Calculations on BaSrSeSO8 (P3m1) with PET-OMAD-S (machine-learned potential) yield an average volume per atom of 17.6 Å3/atom.
Measurements on SrGa2Te4 (Cccm) find a volume of 32.54 Å³/atom (diffraction). Calculations on SrGa2Te4 (I422) with DFT-PBEsol yield an average volume per atom of 31.6 Å3/atom.
Calculations on Co2NiSi3P6 (C2) (+1.2% biaxial strain in the (010) plane) with DFT-HSE06 yield an average volume per atom of 16.4 Å3/atom.
With rev-vdW-DF2, we obtain for FeCoS2 (P-4m2) an average volume per atom of 15.6 Å3/atom.